{"formula": "Ru2Rh4In5Ga", "sg": "I4mm, No. 107", "case": "+3% uniaxial strain along [110]", "xc": "HSE06", "cell volume per atom [Å3/atom]": 16}
{"formula": "Zr3TiBi2P2", "sg": "P3m1, No. 156", "xc": "r²SCAN", "cell volume per atom [Å3/atom]": 21}
{"formula": "SnPb3", "sg": "P-4m2", "xc": "revTPSS", "cell volume per atom [Å3/atom]": 40}
{"formula": "CuPt-type InAlP2", "case": "-1% uniaxial strain along [0001]", "xc": "r²SCAN", "cell volume per atom [Å3/atom]": 23}
{"formula": "Lu2HfC2", "sg": "Immm, No. 71", "xc": "PET-MAD-S 1.6 (machine-learned potential)", "cell volume per atom [Å3/atom]": 17}
{"formula": "Ta2NbN3", "sg": "P-62c, No. 190", "xc": "PET-OMat-S (machine-learned potential)", "cell volume per atom [Å3/atom]": 12}
{"formula": "Ca2Zn3SSe4", "sg": "R3m, No. 160", "xc": "LDA+U", "cell volume per atom [Å3/atom]": 24}
{"formula": "LiScO2", "sg": "I-42d, No. 122", "xc": "r²SCAN+D3(BJ)", "cell volume per atom [Å3/atom]": 12}
{"formula": "Hg3Se2Cl2", "sg": "I213, No. 199", "xc": "MACE-MPA-0 (machine-learned potential)", "cell volume per atom [Å3/atom]": 29, "measured": "volume = 26.56 Å³/atom (diffraction)"}
{"formula": "BeHgS2", "sg": "R3m, No. 160", "xc": "PBEsol", "cell volume per atom [Å3/atom]": 19}
{"formula": "TiZrPtS6", "sg": "P3m1, No. 156", "xc": "HSE06+D3(BJ)", "cell volume per atom [Å3/atom]": 19}
{"formula": "GaAlSb2", "sg": "R3m", "xc": "PET-OMAD-S (machine-learned potential)", "cell volume per atom [Å3/atom]": 29}